DFT results

We ran r2SCAN+rVV10 on Se₃Sr (space group Pca2₁) and found that its phonon thermal conductivity κph in the direction where it is highest, from the Boltzmann equation with r2SCAN at 300 K is 0.62 W m⁻¹ K⁻¹.
When the (311) surface of HfTiTaNb3O8N4 (space group P21) is calculated with r²SCAN, the γ_surf is 1.39 J/m2.
When α-BiB3O6 (space group C2) is calculated with HSE06, the calculated energy gap is 5.29 eV. Experiment gives it a band gap of 4.55 eV (single crystal).
We ran r²SCAN on O₄TaY (space group I4₁/amd) and found that its calculated energy gap is 5.07 eV. As measured, O4TaY (phase not stated) has an optical gap of 5.2 eV (luminescence excitation spectrum).
When HgS (space group Pnma) (temperature: 300) is calculated with derived from AMSET without the carriers' screening of phonons (r2SCAN's bands fitted to HSE06's, with spin-orbit coupling), and from the phonons' Boltzmann equation (r2SCAN+rVV10), the figure of merit zT at 900 K and optimal electron doping, with κl scaled from its 300 K value is 1.54.
When Al₂Cu (space group P4/mmm) is calculated with r2SCAN+rVV10, the mean atomic volume is 15.2 A^3/atom. Experimentally, Al2Cu (I4/mcm) has a volume of 14.96 Å³/atom (diffraction).
We ran PBEsol on Ge₂Li₃Pt (space group I4₁/amd) and found that its mean atomic volume is 13.9 A^3/atom.
We ran DD-r2SCANH with spin-orbit coupling on Br₃Cl₃INb₃Te (space group P-3m1) and found that its smallest vertical gap relative to the band gap Eg, both from DD-r2SCANH is 0.00 eV.